Compound, Space group, System, Theory, Remark, Result, experimental value
β-HgB4O7, -, "V_B⁰ (site 2 of 2), 48-atom simulation cell", r2SCAN+rVV10, -, calculated largest spacing between adjacent energy levels near the Fermi level 0.888 eV; calculated electronic gap between occupied and empty levels 0.240 eV, -
ScCoGe, -, "(10-10)-oriented film, slab thickness of about 11 Å, indexed in the ordered cell, Sc atoms nearest the surface replaced with Ti", DFT-PBEsol, -, density of states within about 0.2 eV of the Fermi energy 0.876 states/eV per atom; spin polarization near the Fermi level -4.08 %; maximum site-projected spin moment 0.849 μ_B, -
LaRh2P2, I4/mmm, -, DFT-r2SCAN, -, enthalpy of formation -1.23 eV per atom, -
MoVS3Te, P3m1, -, PBEsol+DMFT, -, largest paramagnetic-state d-shell local moment at long times 0.767 μ_B; maximum instantaneous local moment of a d shell 1.977 μ_B, -
CaScAu4Al2, R-3m, "Sn substituting for Al, 1 in 8", DFT-r2SCAN, -, unit-cell parameter a 4.563 angstrom; c-axis length 25.88 angstrom; avg. dopant–NN distance (6 neighbors) 2.901 angstrom; relative change in volume per atom 1.031 %, -
L12 TaRh3, Pm-3m, "Zr substituting for Ta, 1 in 8", DFT-r2SCAN, -, density of states within about 0.4 eV of the Fermi energy 0.598 states/eV per atom, -
Rb3Mn2Br7, I4/mmm, -, DFT-r2SCAN, not the ground state, magnetization M 0.83 Bohr magnetons per atom, -
Nb3Sb2Te5, I-43m, "S_Te (4-fold site), 1 in every 20 substituted", PET-OMAD-S (machine-learned potential), -, energy of substitution -0.06 eV, -
InSbSe3, P3m1, "atomically thin sheet, number of layers: 2", r2SCAN+D3(BJ), doubtful, electron affinity 4.34 eV, -
HfPt9Zn2, P4/mmm, "Ni substituting for Pt (site 3 of 4), 1 in 18", DFT-HSE06, -, density of states within about 0.4 eV of the Fermi energy 0.540 states/eV per atom, -
AgAlS2, Pna21, -, r2SCAN+D4, -, calculated smallest valence-to-conduction band gap at the same k-point 2.711 eV, "AgAlS2 (I-42d): band gap = 3.13 eV (single crystal, room-temperature gap)"
VMo2NbS8, Cm, "H_i⁰, 24-atom cell, μi = μi(pure element)", PET-OMAD-S (machine-learned potential), doubtful: it includes the strain energy of another functional's geometry, formation energy E_f -0.07 eV, -
pyrochlore In2Ge2O7, -, "Te_Ge, 1 in every 8 substituted", DFT-PBEsol, -, calculated largest spacing between adjacent energy levels near the Fermi level 0.783 eV; calculated electronic gap between occupied and empty levels 0.783 eV, undoped In2Ge2O7 (C2/m): band gap = 4.43 eV
TaMo3Se8, Pmm2, "P_Se (site 3 of 4), 1 in every 16 substituted", rVV10, "doubtful: the cells may differ in a second way, such as a distortion that only some of them made, so their differences needn't come from the stated change", energy of substitution 1.08 eV, -
SnZnCrSe4, Imma, -, DFT-r2SCAN, -, unit-cell parameter a 7.706 angstrom; lattice parameter b 7.717 angstrom; c-axis length 10.97 angstrom, -
1T-ZrTe2, -, "Fe_Zr, 1 in every 9 substituted", DFT (LDA), doubtful: it includes the strain energy of another functional's geometry, energy of substitution 4.09 eV, -